K2Mg[B6O7(OH)6]2·4H2O (P-1) by DFT-HSE06 → calculated smallest direct gap 7.47 eV, calculated band gap including spin-orbit coupling 7.47 eV
orthorhombic MnB4 (Immm, #71) by DFT-r2SCAN → bulk modulus K 285 GPa; vs experiment: MnB4 (monoclinic, Peierls-distorted, P21/c): bulk modulus = 254 GPa (synchrotron powder X-ray diffraction in diamond anvil cell)
Tl2FeIrO6 (R-3) by r²SCAN+U → magnetic moment 0.0 μB/atom
monoclinic Tl2CdNp3O12 (C2/m, #12) by DFT-r2SCAN → ΔE_hull 88 meV atom⁻¹, cohesive energy 5.18 eV atom⁻¹, density 7.04 g/cc, SOC-corrected formation energy -2.298 eV atom⁻¹
triclinic BaAg2CuV2O8 (P-1, #2) by DFT-r2SCAN → number of electrons in occupied 4d states per Ag atom 9.9, normalized first moment of the occupied Ag 4d projected density of states about the VBM -1.76 eV, number of electrons in occupied 5p states per Ba atom 5.9, normalized first moment of the occupied Ba 5p projected density of states about the VBM -11.21 eV, number of electrons in occupied 3d states per Cu atom 9.2, normalized first moment of the occupied Cu 3d projected density of states about the VBM -2.32 eV
hexagonal V2Co12P7 (P-6, #174) by DFT-r2SCAN → number of electrons in occupied 3d states per V atom 4.0, centre of gravity of the occupied V 3d states with respect to the Fermi energy -1.61 eV, number of electrons in occupied 3d states per Co atom 7.9, centre of gravity of the occupied Co 3d states with respect to the Fermi energy -2.45 eV, number of electrons in occupied 3p states per P atom 3.8, centre of gravity of the occupied P 3p states with respect to the Fermi energy -5.75 eV
Sc8CP3S3 (R-3m) by DFT-r2SCAN → density of states at the Fermi energy 0.49 per eV per atom
rhombohedral Bi4Te3 (R-3m, #166) by r²SCAN+rVV10 → average atomic basin volume of bismuth from Bader analysis 31.7 Å3, average atomic basin volume of tellurium from Bader analysis 39.6 Å3